Simulation summary

## rhombohedral vanadium(III) oxide, under +1.5% shear between [0001] and [1-100]
PBEsol results
remark: doubtful
density of states within about 0.2 eV of the Fermi level: 0.308 states/eV per atom
spin polarisation near the Fermi level: 19.59 %

## hexagonal GST-147 (space group P-3m1), biaxially strained by +2.4% in the (0001) plane
rev-vdW-DF2 results
volume: 34 Å³/atom

## ordered Ge0.5Sn0.5O2 (space group P63mc), fixed GeTiO4 cell
r²SCAN results
electron effective mass: 0.38 m_e

## HfSi3O8 (space group C2)
optB88-vdW results
electron effective mass: 0.59 m_e

## LaZrNO2 (space group Pmma)
r²SCAN results
electron effective mass: 0.55 m_e

## indium monosulfide (space group Pnnm)
MACE-MPA-0 (machine-learned potential) results
remark: doubtful: it relaxed to a cell whose proportions differ from the given one's by over 8%
formation energy: -0.5 eV/atom
measured: formation enthalpy -33.6 kcal/mol (298 K, combustion calorimetry)

## niobium disulphide, nanosheet
PBEsol results
lowest optical phonon at the zone centre (negative if imaginary): 215.9 cm⁻¹

## Zn2InGaO5 (space group P63/mmc), biaxially strained by +1.5% in the (0001) plane
PBE results
lattice constant a: 3.401 Å
lattice constant c: 22.41 Å
density: 5.849 g/cm³
mean distance to the nearest neighbour: 2.007 Å
shortest distance from Zn to its first shell of neighbours: 1.987 Å
longest distance from Zn to its first shell of neighbours: 2.045 Å
measured: unstrained Zn2InGaO5 ((1,2)-type, P63/mmc): a = 3.292, c = 22.52 Å

## CoAg (space group P-6m2), uniaxial ε_[1-100] = -3.6%, ε⊥ = 0
EAM (force field) results
energy relative to the unstrained cell: 13.89 meV/atom
uniaxial stress, positive in tension: -8.925 GPa

## ordered MoS1.5Se0.5 (space group P3m1), under +3.6% shear between [11-20] and [0001]
GFN1-xTB (tight binding) results
remark: doubtful: it relaxed to a cell whose proportions differ from the given one's by over 8%
hole mass (harmonic mean over directions): 1.205 m_e
energy relative to the unstrained cell: 0.464 meV/atom
shear stress: 0.214 GPa

## V2Ti2CN3 (space group Pmm2)
rSCAN results
remark: doubtful: it includes the strain energy of another functional's geometry
formation energy: -1.4 eV/atom

## aluminum antimonide (space group F-43m)
r²SCAN results
Poisson's ratio (Hill average): 0.257
Vickers hardness (empirical estimate): 4.882 GPa
longitudinal speed of sound in a polycrystal: 4.863 km/s
transverse speed of sound in a polycrystal: 2.782 km/s
elastic Debye temperature: 297.6 K
measured: Poisson's ratio 0.268 (isotropic average of measured elastic constants), Knoop hardness 4 GPa, longitudinal speed of sound 4.85 km/s (298 K), transverse speed of sound 2.84 km/s, Debye temperature 292 K (referred to 0 K)

## AlB3As4 (space group Imm2), at 4.5 GPa
r2SCAN+rVV10 results
remark: doubtful: the average over energy may be far from the value at the Fermi level itself, and can even change the other way
density of states within about 0.4 eV of the Fermi level: 0.139 states/eV per atom

## HfSiO4 (space group Cmmm)
r²SCAN results
computed smallest direct gap: 2.423 eV

## ZrCrCSi (space group R3m)
PET-OMat-S (machine-learned potential) results
shear modulus (Hill average): 41.85 GPa
Young's modulus (Hill average): 114.6 GPa
elastic constant C11: 208.7 GPa
elastic constant C12: 105.5 GPa
elastic constant C13: 109.6 GPa
elastic constant C33: 250.1 GPa

## ordered Sn0.25Si0.75O2 (space group C2), +1% uniaxial deformation along [001]
LDA results
volume: 15 Å³/atom